First-principles data

With DFT (PBE), we obtain for the (11-20) surface of CdZnSeTe in P3m1 (4.3 Å film) a surface energy of 0.10 J m-2.
Calculations on the (100) facet of MnP-type tungsten monophosphide in Pnma (11.4 Å film) with DFT (PBEsol) yield a surface energy of 2.52 J m-2.
With HSE06@PBE, we obtain for B1 sodium hydride a theoretical band gap of 4.85 eV.
Calculations on AgLiH4N2 in Fdd2 with DFT (PBEsol) yield a mean atomic volume of 12.4 Å³ per atom.
With DFT-LDA, we obtain for a substitutional phosphorus impurity at the oxygen site in Zn₂HfO₄ in I4₁/amd (1 in 16) (remark: doubtful: it includes the strain energy of another functional's geometry) an energy of substitution of 6.38 eV.
With HSEsol, we obtain for neutral lead on the iodine site (4-fold site) in Li₄PbSe₂I₂ in P4/mmm (36-atom cell) (remark: doubtful) a theoretical largest Eg near the Fermi energy of 0.275 eV and a net spin magnetisation per cell of 1 Bohr magnetons.
With HSE06 hybrid DFT, we obtain for the (0001) facet of t-tellurium (9.9 Å film) a work function Φ of 4.42 eV. When Te (P3121) is measured, the work function is 4.95 eV.
Calculations on a sheet of Ge2SeS with r2SCAN meta-GGA yield a theoretical band gap of 1.53 eV.
Calculations on the (110) facet of TiMoSi₄ in F222 (8.0 Å film) with DFT-LDA yield a DOS within ~0.2 eV of EF of 0.517 states/eV per atom.
Calculations on In₅GaAs₃Sb₃ in Pm with DFT (PBEsol) yield a unit-cell parameter a of 7.655 Å, a unit-cell edge length b of 4.406 Å and a c lattice constant of 10.81 Å.
Calculations on the (110) facet of B2 AuMg (9.2 Å film) with DFT (PBEsol) yield a DOS within ~0.2 eV of EF of 0.318 states/eV per atom.
Calculations on ordered Mg₀.₅Zn₀.₅GeO₃ in R3 with mBJ yield a theoretical band gap of 4.88 eV.
Calculations on the (11-20) surface of alpha-GeTe in R3m (6.3 Å film) with RPBE yield an IP of 4.98 eV.
Calculations on MnS in R-3m with DFT (PBE) yield a theoretical largest Eg near the Fermi energy of 0.715 eV and a theoretical HOMO-LUMO energy gap ΔEHL of 0.715 eV.
Calculations on MnP in Pnma with DFT (PBEsol) yield a magnetization M of 0.62 μB/atom. When it is measured, the saturation moment per atom is 0.6 μB.
With rev-vdW-DF2, we obtain for a two-dimensional structure of PbCdBr₄ in P2/m (1 layer) an average nearest-neighbor distance of 2.856 Å, a vertical height h between the lowest and highest atoms of 3.369 Å, a unit-cell parameter a of 4.154 Å and a unit-cell edge length b of 7.368 Å.